First-principles data

[MACE-MPA-0+D3(BJ) (machine-learned potential)] ordered Hf0.5Ti0.5O2 (No. 12): formation energy = -3.5 eV per atom; vs expt.: HfTiO4 (orthorhombic alpha-PbO2 type, disordered, Pbcn): formation enthalpy = -2034 kJ/mol (powder, 298 K, oxide-melt solution calorimetry with tabulated oxide enthalpies)
[r²SCAN] Al7Ni (No. 12), N_i (q = 0) defect, 32-atom supercell, referenced to the pure elements (remark: doubtful: it includes the strain energy of another functional's geometry): formation energy = -0.3 eV
[PBE] (1 1 1) β-cobalt surface, 10.0 Å thick film: magnetic moment = 1.7 μB per atom
[r²SCAN+D3(BJ)] (10-10) FH4N-I surface, 7.5 Å thick film: surface energy = 0.2 J/m²